First-principles data

When orthorhombic silver(I) chromate (on the r2SCAN structure) is calculated with DD-r2SCANH with spin-orbit coupling, the theoretical band gap Eg is 2.62 eV. In experiments on it, the band gap is 1.8 eV (295 K, optical absorption edge).
We ran LC-ωPBE on chalcopyrite zinc tin arsenide (on the r2SCAN+rVV10 structure) and found that its theoretical band gap Eg is 4.85 eV. When it is measured, the band gap is 0.7 eV (polycrystal, thermal gap from Arrhenius slope of high-temperature conductivity).
When post-perovskite calcium iridate is calculated with BLYP, the theoretical band gap Eg is 0.00 eV. Measurements on it find a band gap of 0.34 eV (post-perovskite, resistivity).
We ran HSE06+D3 on ZrTe3O8 (Ia-3) and found that its theoretical band gap Eg is 5.13 eV.